Calculations on a neutral V_N center (site 2 of 6) in orthorhombic Al5GaN6 (Amm2) (48-atom cell) with DFT (PBEsol) yield a theoretical largest gap near E_F of 2.196 eV and a theoretical occupied-unoccupied gap of 0.151 eV. With DD-RSH-CAM, we obtain for SnTiO3 (P-1) a theoretical largest gap near E_F of 4.306 eV and a theoretical occupied-unoccupied gap of 4.306 eV. Experiment gives SnTiO3 (R-3) a band gap of 1.82 eV (powder, diffuse reflectance). With HSE06 hybrid DFT, we obtain for orthorhombic iron(III) phosphate (FePO4) (C2221) (remark: not the ground state) a theoretical largest gap near E_F of 4.174 eV, a theoretical occupied-unoccupied gap of 4.174 eV and a maximum spin magnetic moment on a single atom of 4.049 Bohr magnetons. In the lab, FePO4 (Pnma) shows an ordered moment of 4.15 μB (for Fe, at 2 K, by neutron diffraction, on a powder). With HSE06 hybrid DFT, we obtain for a Br_I center in rhombohedral caesium calcium iodide (CsCaI3) (R-3c) (1 in 18) (remark: doubtful: the cells may differ in a second way, such as a distortion that only some of them made, so their differences needn't come from the stated change) a theoretical largest gap near E_F of 4.899 eV and a theoretical occupied-unoccupied gap of 4.899 eV. With PBE0, we obtain for a Sn_Ge center in tetragonal Ba2Ge2MgO7 (P-421m) (1 in 4) a theoretical largest gap near E_F of 5.748 eV and a theoretical occupied-unoccupied gap of 5.748 eV. With PBE0, we obtain for a neutral V_O center (4-fold site) in trigonal ordered Ba0.5Sr0.5Ga2O4 (P-31m) (42-atom cell) a theoretical largest gap near E_F of 4.537 eV and a theoretical occupied-unoccupied gap of 4.537 eV. Calculations on Lu substituting for Ti in cubic SrTiO3 (Pm-3m) (1 in 8) with mTASK yield a theoretical largest gap near E_F of 2.986 eV and a theoretical occupied-unoccupied gap of 0.000 eV. Measurements on undoped SrTiO3 (cubic perovskite, Pm-3m) find a band gap of 3.25 eV. Calculations on a Ga_Cd center (next to 2 Se and 2 Te) in orthorhombic Cd2MgSeTe2 (Imm2) (1 in 10) with DFT-LDA yield a theoretical largest gap near E_F of 0.507 eV and a theoretical occupied-unoccupied gap of 0.000 eV. With HISS, we obtain for monoclinic In2Na2S6Si (Cc) a theoretical largest gap near E_F of 4.014 eV and a theoretical occupied-unoccupied gap of 4.014 eV. As measured, it has a band gap of 3.27 eV (monoclinic). With HSE06 hybrid DFT, we obtain for a Sn_Si center in orthorhombic ordered Ge0.75Si0.25 (Pmmn) (25% Sn) a theoretical largest gap near E_F of 0.609 eV and a theoretical occupied-unoccupied gap of 0.609 eV. With DFT (PBEsol), we obtain for trigonal La2Lu3O9Y (P3m1) a theoretical largest gap near E_F of 3.799 eV and a theoretical occupied-unoccupied gap of 3.799 eV. Calculations on a neutral Ge_Te center in a sheet of GeRhTe3 (30-atom cell) with HSEsol yield a theoretical largest gap near E_F of 0.798 eV and a theoretical occupied-unoccupied gap of 0.798 eV. With HSE06 hybrid DFT, we obtain for a Hf_Al center in monoclinic aluminum orthoniobate (C2/m) (12.5% Hf) a theoretical largest gap near E_F of 4.800 eV and a theoretical occupied-unoccupied gap of 0.000 eV. Calculations on a neutral V_Na center (site 3 of 4) in monoclinic MgNa4Se6Si2 (C2) (26-atom cell) with rSCAN yield a theoretical largest gap near E_F of 3.208 eV and a theoretical occupied-unoccupied gap of 0.000 eV. When undoped MgNa4Se6Si2 (C2) is measured, the band gap is 2.85 eV (UV-vis-NIR diffuse reflectance). Calculations on a Sn_Se center (site 2 of 3) in wurtz-stannite CdCu2Se4Si (1 in 16) with HSE06 hybrid DFT yield a theoretical largest gap near E_F of 0.869 eV and a theoretical occupied-unoccupied gap of 0.869 eV. With HSE06 hybrid DFT, we obtain for a Be_Si center in zincblende Si0.5Ge0.5 (F-43m) (1 in 16) a theoretical largest gap near E_F of 0.880 eV and a theoretical occupied-unoccupied gap of 0.000 eV. In the lab, Si0.5Ge0.5 (alloy, amorphous) shows an optical gap of 1.43 eV (film, hydrogenated a-Si,Ge:H, about 50 at.% Ge, magnetron sputtered, Tauc plot).